{"formula": "tetragonal Y2Co3AlGe4", "sg": "P-4m2, No. 115", "case": "In atom occupying an Al lattice site, 1 out of 4", "xc": "DFT (PBEsol)", "mean density of states in a window of roughly ±0.4 eV centred on E_F [states/eV per atom]": 0.671, "spin polarisation of the electronic states near the Fermi level [%]": -6.59, "largest atomic spin magnetic moment [Bohr magnetons]": 0.260}
{"formula": "Ca3Cu4Ga4", "sg": "I-43m", "xc": "hybrid DFT (HSE06)", "calculated band gap E_g [eV]": 0.0}
{"formula": "WRh2Cu", "case": "(100) slab, film thickness ca. 8 Å, Miller indices {110} referred to the underlying tetragonal lattice", "xc": "DFT (PBEsol)", "mean density of states in a window of roughly ±0.2 eV centred on E_F [states/eV per atom]": 1.034}
{"formula": "trigonal W2SSeTe2", "sg": "P3m1, No. 156", "case": "neutral antisite S on the Se sublattice, 24-atom supercell, elemental reference states", "xc": "r²SCAN+rVV10", "defect formation enthalpy ΔH_f [eV]": -0.4}
{"formula": "tetragonal Zr2TiCu", "sg": "P4/mmm, No. 123", "xc": "MS-PBEl", "calculated band gap E_g [eV]": 0.0}
{"formula": "rhombohedral PtPdNi2", "sg": "R3m, No. 160", "xc": "PBEsol+DMFT", "long-time d-shell moment in the paramagnet (maximum over sites) [Bohr magnetons]": 0.623, "largest instantaneous d-electron local moment [Bohr magnetons]": 1.060, "quasiparticle mass renormalization": 2.588}
{"formula": "NaCoF3", "sg": "Cmcm", "case": "(110) surface, 8.5 Å film", "xc": "hybrid DFT (HSE06)", "EA [eV]": 2.4}
{"formula": "Ge4Ga4Bi4Se3S", "sg": "P3m1", "xc": "HSE06+D3", "density ρ [g/cm^3]": 6.120, "mean nearest-neighbour distance [Å]": 2.507, "cell parameter a [Å]": 8.038, "unit cell dimension c [Å]": 8.120, "mean Se–neighbor distance (3 nearest neighbors) [Å]": 2.548, "mean S–neighbor distance (3 nearest neighbors) [Å]": 2.435}
{"formula": "tetragonal Nb4Co4Ga2SbAs", "sg": "I-4, No. 82", "xc": "MACE-MPA-0 (machine-learned potential)", "heat of formation [eV atom⁻¹]": -0.3}
{"formula": "Mg12In3Ga", "sg": "P4/mmm", "case": "Zn substituting for Mg (site 4 of 5), 1 in 48", "xc": "DFT (PBEsol)", "substitutional energy [eV]": 0.2}
{"formula": "tetragonal MgLa2YO", "sg": "P4/mmm, No. 123", "case": "neutral antisite La on the Mg sublattice, 40-atom supercell", "xc": "DFT-LDA", "mean density of states in a window of roughly ±0.4 eV centred on E_F [states/eV per atom]": 0.827}
{"formula": "L12 TiPt3", "case": "Pb atom occupying a Ti lattice site, 1 out of 8", "xc": "r²SCAN+rVV10", "remark": "doubtful", "mean density of states in a window of roughly ±0.4 eV centred on E_F [states/eV per atom]": 0.556}
{"formula": "orthorhombic RuGa2", "sg": "Fddd, No. 70", "xc": "SCAN", "remark": "doubtful: it includes the strain energy of another functional's geometry", "heat of formation [eV atom⁻¹]": -0.5, "experiment": "formation enthalpy -0.4249 eV/atom (powder, high-temperature direct synthesis calorimetry)"}
{"formula": "(110)-oriented tetragonal SrCa2Zn3 surface", "sg": "P4/mmm, No. 123", "case": "thickness t = 10.4 Å", "xc": "BLYP", "workfunction [eV]": 1.4}
{"formula": "PtSi", "case": "(101) film, about 8 Å thick, with Pd for the outermost Pt", "xc": "DFT (PBEsol)", "mean density of states in a window of roughly ±0.2 eV centred on E_F [states/eV per atom]": 0.469}
{"formula": "Cs2CeCl6", "sg": "Fm-3m", "case": "(111) surface, 6.1 Å film", "xc": "r²SCAN+D4", "IP [eV]": 7.3}
{"formula": "Ni3CuS8", "sg": "R-3", "case": "Zn substituting for Ni, 1 in 6", "xc": "DFT (r2SCAN)", "cell parameter a [Å]": 8.122, "unit cell dimension c [Å]": 9.931, "average distance from the dopant site to its 6 nearest neighbors [Å]": 2.497, "atomic volume change ΔΩ/Ω_0 [%]": 5.331}
{"formula": "rock-salt NaCl", "sg": "Fm-3m", "xc": "DFT (PBEsol)", "low-frequency dielectric constant": 6, "experiment": "static permittivity 5.9 (halite, at 1 MHz)"}
{"formula": "(11-20)-oriented hexagonal Ir3Zn surface", "sg": "P-6m2, No. 187", "case": "thickness t = 4.1 Å", "xc": "DFT (PBEsol)", "workfunction [eV]": 4.9}
{"formula": "(110)-oriented tetragonal TaCoAl2 surface", "sg": "P4/mmm, No. 123", "case": "thickness t = 8.0 Å", "xc": "DFT (PBEsol)", "E_surf [J/m²]": 2.4}
{"formula": "rhombohedral CaSnO3", "sg": "R-3, No. 148", "case": "Co atom occupying a Ca lattice site, 1 out of 8", "xc": "DFT (r2SCAN)", "substitutional energy [eV]": 5.2}
{"formula": "hexagonal Zr3InN2", "sg": "P63/mmc, No. 194", "xc": "SG4", "mean density of states in a window of roughly ±0.4 eV centred on E_F [states/eV per atom]": 0.495}
{"formula": "tetragonal SrHfO3", "case": "Zr atom occupying a Sr lattice site, 1 out of 8", "xc": "r²SCAN+rVV10", "net magnetic moment of the simulation cell (spin only) [Bohr magnetons]": 2, "largest atomic spin magnetic moment [Bohr magnetons]": 0.918}
{"formula": "orthorhombic Pt2Al", "sg": "Pnma, No. 62", "case": "Sn atom occupying an Al lattice site, 1 out of 8", "xc": "r²SCAN+rVV10", "mean density of states in a window of roughly ±0.4 eV centred on E_F [states/eV per atom]": 0.336}
{"formula": "(311)-oriented diamond cubic Si surface", "sg": "Fd-3m, No. 227", "case": "slab thickness 6.6 Å, H-passivated", "xc": "GW (G0W0 from r²SCAN)", "calculated minimum direct band gap [eV]": 3.341, "experiment": "bulk Si (diamond, Fd-3m): smallest direct gap 3.4 eV (approximate)"}
{"formula": "monoclinic ZrSnS3Se", "sg": "Cm, No. 8", "case": "neutral Se vacancy defect, 36-atom supercell", "xc": "r²SCAN+D3(BJ)", "mean outward displacement of first-shell atoms from the defect site [Å]": 0.280, "maximum displacement of a host atom from its unrelaxed position [Å]": 0.299}
{"formula": "orthorhombic CdZn2STe2", "sg": "C222, No. 21", "case": "Bi atom occupying a Te lattice site, 12.5% Bi doping", "xc": "DFT (PBEsol)", "mean density of states in a window of roughly ±0.4 eV centred on E_F [states/eV per atom]": 0.150}
{"formula": "cubic MgZrCo4", "sg": "F-43m, No. 216", "xc": "DFT (r2SCAN)", "cell parameter a [Å]": 6.870}
{"formula": "tetragonal Sr5Cu2O8", "sg": "I4/mmm, No. 139", "case": "neutral Cu interstitial, 45-atom supercell, elemental reference states", "xc": "DFT (r2SCAN)", "defect formation enthalpy ΔH_f [eV]": 1.0}
{"formula": "rhombohedral Cs2TlTiCl6", "sg": "R-3, No. 148", "xc": "vdW-DF-cx", "largest atomic spin magnetic moment [Bohr magnetons]": 0.909}
{"formula": "Fe5NiAl6", "sg": "Cmmm", "case": "(010) surface, 18.1 Å film", "xc": "DFT (PBEsol)", "mean nearest-neighbour distance [Å]": 2.439, "geometric slab thickness excluding atomic radii [Å]": 16.54, "shortest nearest-neighbor distance [Å]": 2.401}
{"formula": "monoclinic SrMnF5", "sg": "C2/c, No. 15", "case": "Cd atom occupying a Mn lattice site, 1 out of 4", "xc": "DFT (r2SCAN)", "remark": "not the ground state", "average distance from the dopant site to its 6 nearest neighbors [Å]": 2.226, "atomic volume change ΔΩ/Ω_0 [%]": -7.665}